{"compound": "Sn7S5Se2", "space_group": "R-3m", "method": "LDA", "volume per atom [Å^3/atom]": 24}
{"compound": "copper gallium selenide", "space_group": "P-4m2", "method": "BEEF-vdW", "volume per atom [Å^3/atom]": 23, "lab value": "CuGaSe2 (I-42d): volume 21.76 Å³/atom (293 K, diffraction)"}
{"compound": "InAl7N5AsP2", "space_group": "Pm", "system": "-2% uniaxial strain along [010]", "method": "r2SCAN", "volume per atom [Å^3/atom]": 14}
{"compound": "ordered Ti0.8Zr0.2", "space_group": "I4/m", "method": "HISS", "volume per atom [Å^3/atom]": 19}
{"compound": "CNH6F", "space_group": "R3m", "system": "+1.5% biaxial strain in the (0001) plane", "method": "LDA", "volume per atom [Å^3/atom]": 8}
{"compound": "InGaPAs", "space_group": "P3m1", "method": "BEEF-vdW", "volume per atom [Å^3/atom]": 26}
{"compound": "InGa4N5", "space_group": "R3m", "method": "PBEsol", "volume per atom [Å^3/atom]": 12}
{"compound": "ordered Ga1.5Al0.5AsN", "space_group": "Cmm2", "method": "PET-OMAD-S (machine-learned potential)", "volume per atom [Å^3/atom]": 16}
{"compound": "ordered Mg0.5Cd0.25Hg0.25S0.75Se0.25", "space_group": "Pm", "method": "PBEsol", "volume per atom [Å^3/atom]": 25}
{"compound": "ordered Fr3SI0.5Br0.5", "space_group": "P-6m2", "method": "PBEsol", "volume per atom [Å^3/atom]": 52}
{"compound": "ordered In0.75Ga0.25P0.25Sb0.75", "space_group": "R3m", "method": "PET-OMat-S (machine-learned potential)", "volume per atom [Å^3/atom]": 32}
{"compound": "Mo2CuRh", "space_group": "Pmm2", "method": "AM05", "volume per atom [Å^3/atom]": 14}